Relaxed structures from a DFT study of Au on In's site in InN (P63mc)

They can include metastable forms and reference structures, such as a clean host or a free molecule. Learned potentials proposed many of the starting structures, and made any amorphous part.

A periodic cell (AuIn35N36), relaxed in r2SCAN with forces of up to 0.31 eV/Å left:
72
Lattice="10.6423 0 0 5.3212 9.2165 0 0 0 11.4437" pbc="T T T"
In 3.553 2.018 0.003
In 12.387 5.139 0
In 8.767 5.162 0.021
In 7.084 8.087 0.025
N 7.124 2.054 2.135
N 10.736 2.095 2.087
N 14.21 8.213 2.135
N 3.578 2.038 2.16
N 5.299 5.107 2.154
N 8.848 5.132 2.179
N 12.422 5.147 2.158
N 7.099 8.164 2.183
N 10.65 8.194 2.152
In 1.796 1.014 2.824
In 5.354 1.026 2.838
In 8.938 1.064 2.762
In 7.078 4.096 2.847
In 10.645 4.113 2.821
In 5.313 7.154 2.848
In 12.436 7.192 2.838
In 3.527 4.083 2.853
In 8.886 7.174 2.87
N 1.786 1.012 5.001
N 5.335 1.026 5.011
N 8.897 1.04 4.958
N 3.531 4.086 5.026
N 7.084 4.1 5.014
N 10.639 4.108 4.999
N 5.319 7.157 5.014
N 8.88 7.172 5.033
N 12.427 7.176 5.011
In 3.551 2.034 5.71
In 7.117 2.048 5.681
In 10.667 2.059 5.681
In 5.305 5.112 5.707
In 8.862 5.117 5.697
In 12.405 5.128 5.709
In 7.092 8.186 5.697
In 10.655 8.198 5.71
In 14.201 8.212 5.682
N 3.518 2.015 7.892
N 7.083 2.045 7.853
N 10.642 2.046 7.851
N 5.276 5.096 7.875
N 8.832 5.114 7.866
N 12.37 5.112 7.891
N 7.072 8.162 7.865
N 10.632 8.187 7.879
N 14.179 8.186 7.855
In 8.865 1.025 8.533
In 1.741 0.98 8.58
In 5.317 1.019 8.564
In 3.503 4.072 8.564
In 7.061 4.091 8.56
In 10.587 4.087 8.577
In 5.3 7.145 8.561
In 8.854 7.16 8.56
In 12.408 7.168 8.563
N 5.351 1.03 10.738
N 8.949 1.077 10.68
N 3.48 4.059 10.733
N 7.041 4.106 10.73
N 5.304 7.126 10.731
N 8.882 7.176 10.726
N 12.437 7.192 10.736
N 1.803 0.866 10.784
N 10.514 4.197 10.78
Au 10.939 2.219 11.22
In 7.154 2.064 11.409
In 5.252 5.085 11.429
In 10.648 8.195 11.427
In 14.232 8.242 11.409

A periodic cell (AuIn35N36, atomic moments summing to 1.6 μB), relaxed in r2SCAN with forces of up to 0.28 eV/Å left:
72
Lattice="10.6423 0 0 5.3212 9.2165 0 0 0 11.4437" pbc="T T T"
In 8.841 5.139 0.007
In 12.427 5.131 0.001
N 3.541 2.049 2.153
N 7.087 2.057 2.155
N 10.623 2.1 2.165
N 5.31 5.115 2.16
N 8.843 5.144 2.169
N 12.417 5.14 2.163
N 7.084 8.194 2.16
N 10.642 8.199 2.155
N 14.192 8.201 2.158
In 1.76 1.031 2.818
In 5.317 1.029 2.844
In 8.86 1.035 2.83
In 10.627 4.143 2.842
In 3.534 4.096 2.853
In 7.086 4.1 2.858
In 5.314 7.164 2.85
In 8.866 7.187 2.854
In 12.416 7.185 2.853
N 1.775 1.03 4.997
N 5.33 1.033 5.016
N 8.883 1.031 5.006
N 3.547 4.1 5.023
N 7.1 4.1 5.027
N 10.648 4.112 5.012
N 5.324 7.165 5.017
N 8.877 7.177 5.021
N 12.426 7.177 5.023
In 3.553 2.05 5.702
In 7.109 2.05 5.71
In 10.651 2.066 5.699
In 5.324 5.119 5.713
In 8.875 5.128 5.713
In 12.418 5.129 5.716
In 7.097 8.196 5.694
In 10.652 8.202 5.71
In 14.202 8.202 5.707
N 3.553 2.033 7.875
N 7.112 2.035 7.885
N 10.661 2.046 7.863
N 5.316 5.102 7.88
N 8.873 5.109 7.883
N 12.407 5.112 7.891
N 7.095 8.165 7.859
N 10.647 8.188 7.878
N 14.198 8.19 7.88
In 1.779 0.994 8.549
In 5.331 1.018 8.57
In 8.9 1.024 8.569
In 3.539 4.082 8.569
In 7.096 4.089 8.568
In 10.637 4.077 8.597
In 5.324 7.15 8.566
In 8.873 7.16 8.568
In 12.42 7.166 8.568
N 1.837 0.924 10.703
N 5.352 1.03 10.742
N 8.908 1.021 10.748
N 3.535 4.079 10.739
N 7.092 4.099 10.737
N 5.328 7.138 10.736
N 8.891 7.169 10.732
N 12.436 7.181 10.739
N 10.614 4.158 10.78
In 3.55 2.034 11.429
In 7.129 2.066 11.436
Au 10.772 2.076 11.4
In 5.311 5.096 11.434
In 7.101 8.143 11.436
In 10.653 8.194 11.429
In 14.226 8.185 11.437

A periodic cell (AuIn35N36, charge +2), relaxed in r2SCAN with forces of up to 0.31 eV/Å left:
72
Lattice="10.6423 0 0 5.3212 9.2165 0 0 0 11.4437" pbc="T T T"
N 11.106 1.822 1.227
N 3.574 2.027 2.065
N 7.112 2.054 2.102
N 5.33 5.112 2.122
N 8.864 5.101 2.101
N 12.445 5.082 2.113
N 7.122 8.177 2.055
N 10.678 8.169 2.114
N 14.236 8.181 2.114
N 10.696 2.006 2.331
In 5.346 1.006 2.791
In 3.577 4.062 2.821
In 7.093 4.092 2.828
In 12.453 7.143 2.798
In 5.363 7.152 2.818
In 8.892 7.154 2.787
In 8.632 0.878 2.947
In 10.644 4.373 2.944
In 2.115 0.822 2.988
N 5.342 1.012 4.959
N 8.891 1.012 5.035
N 3.581 4.067 4.982
N 7.118 4.088 4.981
N 10.667 4.091 5.034
N 5.367 7.159 4.978
N 8.893 7.165 4.955
N 12.45 7.155 4.958
N 1.823 0.998 5.055
In 3.602 2.047 5.737
In 10.686 2.029 5.691
In 7.09 2.061 5.701
In 5.346 5.111 5.684
In 8.86 5.131 5.701
In 12.482 5.121 5.693
In 14.23 8.144 5.693
In 7.127 8.15 5.738
In 10.677 8.178 5.668
N 7.098 2.037 7.846
N 8.87 5.116 7.845
N 12.463 5.11 7.837
N 14.221 8.145 7.837
N 10.671 8.168 7.833
N 3.553 2.018 7.89
N 10.693 2.015 7.863
N 5.337 5.102 7.851
N 7.117 8.188 7.887
In 5.34 0.989 8.543
In 8.872 0.98 8.456
In 3.573 4.075 8.549
In 7.107 4.081 8.542
In 10.672 4.11 8.458
In 8.902 7.159 8.55
In 12.439 7.15 8.544
In 5.348 7.142 8.551
In 1.802 0.996 8.659
N 8.731 0.915 10.618
N 10.659 4.311 10.615
N 5.301 0.999 10.709
N 3.561 4.025 10.723
N 7.09 4.093 10.71
N 5.388 7.185 10.726
N 8.876 7.207 10.713
N 12.461 7.152 10.711
Au 10.137 2.363 10.997
In 3.467 1.945 11.318
In 7.139 8.335 11.309
In 7.053 2.046 11.369
In 5.333 5.114 11.401
In 12.47 5.111 11.38
In 8.834 5.172 11.371
In 10.683 8.168 11.382
In 14.236 8.16 11.382

A periodic cell (AuIn35N36, charge +2, atomic moments summing to 1.6 μB), relaxed in r2SCAN:
72
Lattice="10.6423 0 0 5.3212 9.2165 0 0 0 11.4437" pbc="T T T"
In 3.566 2.076 0.009
In 7.091 2.084 -0.001
In 8.846 5.133 0.003
In 12.445 5.121 0.004
In 7.095 8.162 0.008
In 10.647 8.196 -0.001
In 14.214 8.173 -0.001
N 10.67 2.054 2.135
N 3.564 2.05 2.159
N 7.105 2.054 2.151
N 5.323 5.119 2.158
N 8.868 5.125 2.156
N 12.43 5.126 2.154
N 7.103 8.182 2.161
N 10.652 8.194 2.161
N 14.203 8.194 2.152
In 1.812 1.002 2.841
In 8.853 1.012 2.845
In 10.645 4.13 2.839
In 5.336 1.02 2.859
In 3.553 4.096 2.865
In 7.096 4.101 2.86
In 5.327 7.163 2.862
In 8.882 7.17 2.862
In 12.422 7.173 2.857
N 1.786 1.025 5.002
N 5.332 1.028 5.024
N 8.881 1.029 5.004
N 3.555 4.098 5.029
N 7.104 4.103 5.023
N 10.651 4.102 5.001
N 5.333 7.171 5.025
N 8.88 7.173 5.027
N 12.428 7.173 5.023
In 3.56 2.052 5.71
In 7.104 2.059 5.705
In 10.658 2.054 5.682
In 5.33 5.124 5.713
In 8.876 5.125 5.707
In 12.426 5.126 5.708
In 7.106 8.194 5.71
In 10.655 8.198 5.714
In 14.203 8.193 5.705
N 3.54 2.039 7.89
N 7.095 2.045 7.883
N 10.643 2.043 7.851
N 5.316 5.114 7.882
N 8.87 5.113 7.885
N 12.408 5.114 7.888
N 7.093 8.191 7.888
N 10.643 8.189 7.884
N 14.189 8.188 7.882
In 1.76 1.023 8.546
In 8.875 1.025 8.521
In 10.637 4.078 8.54
In 5.321 1.017 8.561
In 3.544 4.092 8.564
In 7.09 4.095 8.563
In 5.32 7.16 8.564
In 8.871 7.164 8.563
In 12.412 7.165 8.562
N 5.328 1.029 10.742
N 8.888 1.038 10.722
N 3.548 4.095 10.736
N 7.096 4.104 10.734
N 10.634 4.08 10.742
N 5.328 7.168 10.736
N 8.88 7.174 10.736
N 12.423 7.171 10.742
N 1.759 1.025 10.756
Au 10.626 2.037 11.405
In 5.323 5.122 11.437

A periodic cell (AuIn35N36, charge -2), relaxed in r2SCAN with forces of up to 0.19 eV/Å left:
72
Lattice="10.6423 0 0 5.3212 9.2165 0 0 0 11.4437" pbc="T T T"
Au 10.703 2.588 0.373
N 14.186 8.149 2.149
N 10.644 8.183 2.148
N 3.563 2.034 2.153
N 7.088 2.033 2.15
N 5.323 5.101 2.155
N 8.865 5.116 2.163
N 12.428 5.123 2.163
N 7.104 8.148 2.151
N 10.654 1.923 2.414
In 1.82 0.968 2.846
In 5.326 1.013 2.84
In 8.839 0.974 2.834
In 10.648 4.048 2.799
In 3.545 4.077 2.834
In 7.1 4.075 2.833
In 8.876 7.149 2.837
In 5.322 7.154 2.84
In 12.413 7.153 2.84
N 1.819 0.996 5.025
N 5.33 1.016 5.014
N 8.847 0.999 5.016
N 3.565 4.088 5.005
N 7.098 4.087 5.004
N 10.654 4.099 4.997
N 5.329 7.161 5.014
N 8.882 7.169 5.01
N 12.419 7.171 5.012
In 10.653 2.023 5.628
In 3.561 2.043 5.721
In 7.103 2.041 5.716
In 5.332 5.115 5.711
In 8.877 5.116 5.68
In 12.431 5.119 5.682
In 7.107 8.181 5.725
In 10.651 8.191 5.718
In 14.196 8.185 5.721
N 10.643 2.027 7.793
N 8.851 5.126 7.837
N 12.436 5.126 7.839
N 3.547 2.045 7.877
N 7.093 2.045 7.872
N 5.323 5.116 7.878
N 7.092 8.186 7.88
N 10.642 8.189 7.885
N 14.191 8.186 7.877
In 10.642 4.071 8.477
In 1.744 1.035 8.621
In 5.32 1.026 8.592
In 8.894 1.035 8.615
In 3.543 4.089 8.572
In 7.1 4.088 8.57
In 5.319 7.168 8.581
In 8.863 7.161 8.591
In 12.42 7.161 8.59
N 10.65 4.295 10.556
N 1.788 1.024 10.734
N 8.845 1.012 10.72
N 3.566 4.097 10.74
N 7.091 4.094 10.738
N 5.327 7.166 10.748
N 5.321 1.04 10.754
N 8.861 7.166 10.753
N 12.435 7.17 10.754
In 3.504 2.03 11.412
In 7.146 2.028 11.408
In 5.33 5.124 11.424
In 8.883 5.099 11.419
In 12.421 5.108 11.419
In 10.647 8.196 11.408
In 7.088 8.25 11.413
In 14.21 8.252 11.412

A periodic cell (AuIn35N36, charge -1, atomic moments summing to 0.8 μB), relaxed in r2SCAN with forces of up to 0.14 eV/Å left:
72
Lattice="10.6423 0 0 5.3212 9.2165 0 0 0 11.4437" pbc="T T T"
In 8.798 5.141 0.012
In 7.078 8.124 0.016
N 7.097 2.044 2.144
N 14.191 8.191 2.146
N 3.56 2.033 2.162
N 10.676 2.059 2.163
N 5.301 5.105 2.159
N 8.846 5.12 2.176
N 12.413 5.133 2.162
N 7.088 8.164 2.179
N 10.639 8.186 2.154
In 1.758 1.021 2.816
In 5.333 1.018 2.843
In 8.913 1.047 2.776
In 3.525 4.08 2.848
In 7.079 4.084 2.847
In 10.637 4.074 2.81
In 5.305 7.155 2.849
In 12.42 7.176 2.844
In 8.869 7.163 2.858
N 1.789 1.009 5.003
N 5.324 1.021 5.017
N 8.868 1.024 4.975
N 3.535 4.088 5.021
N 7.081 4.095 5.014
N 10.638 4.114 5
N 5.314 7.157 5.017
N 8.872 7.169 5.024
N 12.416 7.173 5.018
In 3.545 2.037 5.71
In 7.107 2.043 5.694
In 10.65 2.052 5.65
In 5.308 5.113 5.711
In 8.862 5.117 5.696
In 12.405 5.123 5.708
In 7.09 8.188 5.699
In 10.643 8.193 5.717
In 14.191 8.208 5.696
N 10.637 2.046 7.814
N 3.534 2.03 7.882
N 7.086 2.043 7.861
N 5.292 5.104 7.879
N 8.837 5.116 7.86
N 12.393 5.117 7.881
N 7.076 8.169 7.864
N 10.631 8.185 7.887
N 14.181 8.19 7.864
In 1.744 1.003 8.569
In 5.319 1.021 8.577
In 8.879 1.032 8.566
In 3.517 4.079 8.571
In 7.074 4.087 8.565
In 10.608 4.085 8.564
In 5.303 7.156 8.566
In 8.851 7.158 8.576
In 12.413 7.168 8.578
N 1.887 0.86 10.723
N 5.347 1.033 10.746
N 8.89 1.039 10.697
N 3.517 4.079 10.74
N 7.056 4.097 10.734
N 10.558 4.288 10.715
N 5.303 7.138 10.736
N 8.869 7.17 10.74
N 12.438 7.19 10.746
Au 11.06 2.298 11.147
In 3.549 2.026 11.439
In 7.156 2.048 11.415
In 5.281 5.099 11.431
In 12.398 5.136 11.438
In 10.643 8.194 11.422
In 14.221 8.25 11.417

A periodic cell (AuIn35N36, charge +1, atomic moments summing to 0.8 μB), relaxed in r2SCAN with forces of up to 0.26 eV/Å left:
72
Lattice="10.6423 0 0 5.3212 9.2165 0 0 0 11.4437" pbc="T T T"
In 12.412 5.142 0.002
In 8.784 5.169 0.015
In 7.093 8.091 0.005
N 3.569 2.044 2.147
N 7.119 2.061 2.138
N 10.708 2.11 2.051
N 5.303 5.109 2.147
N 14.213 8.212 2.138
N 8.841 5.146 2.169
N 12.425 5.151 2.153
N 7.096 8.17 2.161
N 10.653 8.201 2.15
In 1.802 1.006 2.805
In 5.348 1.03 2.842
In 8.905 1.049 2.785
In 10.636 4.15 2.816
In 5.319 7.152 2.847
In 12.433 7.196 2.846
In 3.533 4.09 2.852
In 7.08 4.105 2.853
In 8.886 7.186 2.865
N 1.776 1.025 4.976
N 5.336 1.035 5.012
N 8.902 1.043 4.965
N 3.536 4.092 5.022
N 7.092 4.103 5.018
N 10.643 4.106 4.985
N 5.324 7.161 5.011
N 8.883 7.179 5.027
N 12.431 7.181 5.016
In 3.55 2.042 5.698
In 7.118 2.053 5.688
In 10.666 2.068 5.691
In 5.311 5.115 5.703
In 8.869 5.126 5.694
In 12.411 5.13 5.703
In 7.095 8.192 5.684
In 10.656 8.205 5.707
In 14.207 8.21 5.684
N 3.529 2.02 7.883
N 7.103 2.041 7.869
N 10.657 2.054 7.862
N 5.29 5.096 7.871
N 8.85 5.115 7.868
N 12.381 5.114 7.889
N 7.081 8.166 7.855
N 10.641 8.191 7.875
N 14.191 8.193 7.863
In 8.888 1.026 8.525
In 8.866 7.166 8.548
In 1.76 0.982 8.555
In 5.325 1.02 8.553
In 3.516 4.076 8.555
In 7.075 4.095 8.552
In 10.605 4.094 8.578
In 5.313 7.143 8.55
In 12.415 7.171 8.553
N 5.357 1.033 10.732
N 8.967 1.067 10.712
N 3.494 4.062 10.726
N 7.066 4.106 10.722
N 5.317 7.125 10.721
N 8.893 7.179 10.716
N 12.439 7.192 10.729
N 1.771 0.892 10.77
N 10.537 4.156 10.803
Au 10.822 2.146 11.285
In 3.557 2.028 11.437
In 7.14 2.081 11.423
In 5.273 5.083 11.424
In 10.653 8.198 11.428
In 14.24 8.201 11.422

A periodic cell (AuIn35N36, charge +1, atomic moments summing to 2.4 μB), relaxed in r2SCAN with forces of up to 0.19 eV/Å left:
72
Lattice="10.6423 0 0 5.3212 9.2165 0 0 0 11.4437" pbc="T T T"
N 3.552 2.049 2.149
N 7.086 2.05 2.147
N 10.641 2.037 2.139
N 8.863 5.118 2.147
N 12.421 5.116 2.148
N 7.096 8.182 2.146
N 14.188 8.181 2.148
N 5.321 5.119 2.15
N 10.642 8.189 2.151
In 1.798 1.005 2.828
In 5.319 1.017 2.848
In 8.839 1.005 2.829
In 3.552 4.096 2.85
In 7.09 4.096 2.849
In 10.64 4.116 2.83
In 5.321 7.164 2.848
In 8.871 7.166 2.845
In 12.411 7.164 2.846
N 1.775 1.026 4.993
N 5.324 1.026 5.014
N 8.872 1.026 4.994
N 3.552 4.099 5.015
N 7.1 4.099 5.015
N 10.646 4.095 4.997
N 5.326 7.172 5.014
N 8.872 7.17 5.014
N 12.42 7.169 5.014
In 10.645 2.047 5.683
In 3.55 2.051 5.696
In 7.099 2.051 5.697
In 5.326 5.124 5.701
In 8.873 5.122 5.699
In 12.421 5.121 5.698
In 7.099 8.196 5.699
In 10.646 8.195 5.701
In 14.193 8.194 5.697
N 10.635 2.041 7.849
N 3.538 2.044 7.872
N 7.092 2.044 7.873
N 5.317 5.117 7.868
N 8.868 5.115 7.876
N 12.409 5.114 7.874
N 7.091 8.195 7.875
N 10.638 8.188 7.871
N 14.185 8.192 7.872
In 1.759 1.029 8.54
In 5.315 1.019 8.55
In 8.87 1.025 8.539
In 10.638 4.079 8.535
In 3.546 4.095 8.553
In 7.087 4.094 8.554
In 5.316 7.163 8.552
In 8.866 7.167 8.555
In 12.409 7.166 8.552
N 1.779 1.038 10.739
N 5.322 1.026 10.726
N 8.857 1.022 10.735
N 3.56 4.105 10.723
N 7.097 4.104 10.724
N 10.652 4.098 10.727
N 5.326 7.172 10.723
N 8.877 7.174 10.727
N 12.417 7.169 10.728
Au 10.636 2.048 11.416
In 3.568 2.081 11.437
In 7.079 2.079 11.435
In 5.329 5.13 11.427
In 8.851 5.128 11.432
In 12.449 5.122 11.435
In 7.091 8.173 11.432
In 10.645 8.196 11.43
In 14.205 8.168 11.435

A periodic cell (AuIn35N36, charge -1, atomic moments summing to 0.8 μB), relaxed in r2SCAN with forces of up to 0.11 eV/Å left:
72
Lattice="10.6423 0 0 5.3212 9.2165 0 0 0 11.4437" pbc="T T T"
Au 10.534 2.45 0.256
N 12.402 5.084 2.139
N 3.552 2.026 2.15
N 7.081 2.03 2.165
N 5.317 5.1 2.155
N 8.87 5.102 2.156
N 7.101 8.141 2.152
N 14.18 8.146 2.158
N 10.646 8.176 2.151
N 10.62 1.92 2.332
In 1.796 0.968 2.831
In 5.313 1.006 2.85
In 10.629 4.036 2.828
In 3.541 4.069 2.83
In 7.094 4.078 2.841
In 8.876 7.143 2.838
In 12.407 7.128 2.835
In 8.819 0.964 2.869
In 5.322 7.149 2.85
N 1.807 1.004 5.008
N 5.333 1.017 5.022
N 8.851 1.002 5.039
N 3.562 4.086 5
N 7.098 4.086 5.01
N 10.653 4.091 5.008
N 5.328 7.163 5.022
N 8.883 7.167 5.008
N 12.426 7.164 5.007
In 3.558 2.042 5.713
In 7.101 2.045 5.728
In 10.658 2.021 5.654
In 5.329 5.115 5.707
In 8.873 5.119 5.685
In 12.434 5.115 5.685
In 7.11 8.186 5.716
In 10.655 8.186 5.713
In 14.196 8.182 5.729
N 10.664 2.045 7.816
N 8.857 5.134 7.842
N 12.446 5.137 7.845
N 3.559 2.05 7.873
N 7.11 2.047 7.896
N 5.327 5.123 7.875
N 7.101 8.194 7.875
N 10.652 8.193 7.882
N 14.2 8.21 7.899
In 10.652 4.097 8.471
In 1.768 1.036 8.615
In 5.326 1.028 8.585
In 8.919 1.057 8.594
In 3.554 4.092 8.566
In 7.103 4.102 8.567
In 5.333 7.173 8.575
In 8.871 7.171 8.583
In 12.428 7.172 8.581
N 10.639 4.245 10.571
N 1.808 1.014 10.729
N 3.565 4.098 10.736
N 7.093 4.115 10.735
N 5.336 7.175 10.743
N 8.878 7.175 10.747
N 5.353 1.043 10.753
N 8.872 1.058 10.757
N 12.451 7.191 10.752
In 3.519 2.033 11.412
In 7.118 2.078 11.441
In 5.324 5.134 11.427
In 8.879 5.12 11.418
In 12.422 5.113 11.402
In 7.103 8.242 11.418
In 10.652 8.202 11.419
In 14.236 8.235 11.437

A periodic cell (AuIn35N36, charge -1, atomic moments summing to 0.8 μB), relaxed in r2SCAN with forces of up to 0.31 eV/Å left:
72
Lattice="10.6423 0 0 5.3212 9.2165 0 0 0 11.4437" pbc="T T T"
N 3.555 2.033 2.146
N 7.102 2.041 2.147
N 12.409 5.119 2.146
N 10.643 8.187 2.149
N 14.19 8.191 2.146
N 5.309 5.108 2.154
N 8.861 5.113 2.155
N 7.096 8.166 2.157
N 10.665 2.028 2.263
In 1.781 1.002 2.841
In 5.328 1.018 2.834
In 8.886 1.025 2.837
In 3.531 4.079 2.836
In 7.089 4.087 2.838
In 10.638 4.077 2.829
In 5.315 7.16 2.841
In 8.873 7.158 2.84
In 12.419 7.165 2.83
N 1.801 1.009 5.018
N 5.33 1.025 5.007
N 8.863 1.02 5.018
N 3.545 4.093 5.008
N 7.09 4.097 5.008
N 10.644 4.115 5.011
N 5.321 7.164 5.01
N 8.878 7.171 5.008
N 12.423 7.172 5.003
In 10.658 2.05 5.649
In 3.556 2.045 5.706
In 7.1 2.05 5.702
In 5.317 5.119 5.702
In 8.867 5.124 5.693
In 12.417 5.127 5.7
In 7.1 8.186 5.702
In 10.651 8.194 5.702
In 14.194 8.196 5.705
N 10.649 2.058 7.816
N 3.544 2.045 7.874
N 7.088 2.053 7.87
N 5.303 5.116 7.872
N 8.841 5.127 7.853
N 12.411 5.127 7.867
N 7.084 8.182 7.864
N 10.639 8.193 7.873
N 14.186 8.196 7.874
In 8.89 1.045 8.538
In 10.621 4.096 8.54
In 1.75 1.022 8.562
In 5.317 1.025 8.57
In 3.53 4.09 8.566
In 7.081 4.101 8.565
In 5.315 7.165 8.565
In 8.859 7.169 8.569
In 12.414 7.17 8.572
N 1.825 0.943 10.704
N 5.343 1.033 10.741
N 8.882 1.042 10.691
N 3.525 4.085 10.736
N 7.074 4.108 10.735
N 10.594 4.2 10.672
N 5.319 7.153 10.734
N 8.877 7.176 10.733
N 12.437 7.186 10.742
In 3.53 2.031 11.421
In 7.129 2.065 11.422
Au 10.715 2.111 11.41
In 5.294 5.112 11.427
In 8.849 5.13 11.426
In 12.387 5.114 11.417
In 7.094 8.173 11.431
In 10.647 8.194 11.42
In 14.222 8.227 11.421

A periodic cell (AuIn69N70, atomic moments summing to 1.6 μB), relaxed in r2SCAN with forces of up to 0.13 eV/Å left:
140
Lattice="10.6423 6.1444 -5.7219 3.5474 12.2887 5.7219 12.4161 -3.0722 5.7219" pbc="T T T"
N 8.87 5.117 -3.559
N 12.417 5.11 -3.566
N 10.622 8.227 -3.55
In 7.093 4.095 -2.87
In 10.644 4.092 -2.867
In 8.857 7.172 -2.895
In 12.41 7.167 -2.911
N 1.851 0.919 -0.75
N 7.098 4.095 -0.702
N 10.645 4.091 -0.698
N 14.196 4.094 -0.7
N 17.759 4.102 -0.698
N 8.869 7.167 -0.719
N 12.407 7.168 -0.731
N 15.957 7.166 -0.709
N 10.638 10.244 -0.709
N 14.186 10.238 -0.706
N 12.414 13.31 -0.701
In 3.543 2.036 -0.022
In 7.102 2.047 -0.012
In 10.65 2.044 -0.005
In 14.188 2.048 -0.004
In 5.32 5.114 -0.015
In 8.872 5.122 -0.016
In 12.417 5.123 -0.02
In 15.971 5.12 -0.015
In 19.534 5.141 -0.003
In 7.095 8.189 -0.017
In 10.638 8.195 -0.022
In 14.18 8.188 -0.025
In 17.724 8.194 -0.014
In 8.867 11.271 -0.013
In 12.412 11.262 -0.014
In 15.96 11.258 -0.015
In 14.191 14.322 -0.012
N 3.546 2.046 2.148
N 10.641 8.192 2.15
N 14.182 8.19 2.146
N 5.326 -1.028 2.158
N 7.095 2.046 2.159
N 10.646 2.043 2.166
N 14.178 2.041 2.17
N 17.733 2.045 2.162
N 1.773 5.128 2.166
N 5.317 5.115 2.156
N 8.869 5.118 2.154
N 12.413 5.122 2.152
N 15.956 5.116 2.155
N 19.498 5.125 2.16
N 7.096 8.186 2.152
N 17.729 8.191 2.157
N 21.263 8.215 2.172
N 8.869 11.263 2.157
N 12.414 11.262 2.157
N 15.959 11.263 2.156
N 19.504 11.275 2.159
N 10.644 14.335 2.163
N 14.187 14.335 2.159
N 17.734 14.336 2.157
In 5.319 1.022 2.843
In 15.957 1.02 2.85
In 3.542 4.092 2.846
In 7.094 4.096 2.845
In 10.641 4.095 2.85
In 14.182 4.093 2.848
In 17.729 4.094 2.847
In 5.321 7.165 2.843
In 8.87 7.166 2.845
In 12.412 7.168 2.848
In 15.954 7.166 2.84
In 23.043 7.2 2.838
In 7.095 10.235 2.845
In 10.641 10.238 2.849
In 14.186 10.236 2.844
In 17.735 10.241 2.844
In 8.867 13.31 2.85
In 15.962 13.312 2.847
In 8.868 1.026 2.851
In 12.41 1.004 2.871
In 19.503 7.172 2.854
In 21.279 10.26 2.854
In 12.416 13.308 2.854
In 19.509 13.321 2.852
In 17.742 16.382 2.85
N 10.657 -2.048 5.02
N 8.857 1.032 5.02
N 15.955 1.017 5.021
N 12.367 1.085 5.05
N 7.093 4.095 5.016
N 10.635 4.114 5.017
N 14.186 4.09 5.02
N 17.736 4.091 5.017
N 5.323 7.159 5.015
N 8.878 7.166 5.014
N 12.42 7.168 5.019
N 15.96 7.163 5.01
N 19.514 7.165 5.02
N 3.554 10.219 5.014
N 7.118 10.208 5.013
N 10.651 10.239 5.021
N 14.195 10.238 5.014
N 17.743 10.238 5.014
N 21.291 10.251 5.023
N 8.88 13.309 5.02
N 12.424 13.309 5.025
N 15.968 13.314 5.014
N 19.516 13.321 5.023
N 23.077 13.327 5.026
Au 12.55 -1.009 5.67
In 14.186 2.041 5.724
In 10.605 2.074 5.731
In 8.862 5.126 5.71
In 12.413 5.12 5.712
In 15.963 5.117 5.705
In 7.102 8.174 5.707
In 10.646 8.191 5.712
In 14.193 8.193 5.709
In 17.735 8.186 5.697
In 5.337 11.216 5.707
In 8.871 11.259 5.706
In 12.425 11.261 5.713
In 15.969 11.267 5.696
In 19.512 11.27 5.707
In 23.065 11.272 5.715
In 21.293 14.342 5.713
In 24.868 14.337 5.72
N 12.417 5.129 7.885
N 15.964 5.116 7.875
N 10.645 8.194 7.884
N 14.198 8.198 7.883
N 17.738 8.175 7.86
N 12.43 11.263 7.888
N 15.979 11.264 7.861
N 19.514 11.264 7.875
In 17.744 10.221 8.549
In 14.191 4.102 8.573
In 12.422 7.178 8.575
In 15.97 7.162 8.566
In 10.65 10.243 8.574
In 14.22 10.251 8.568
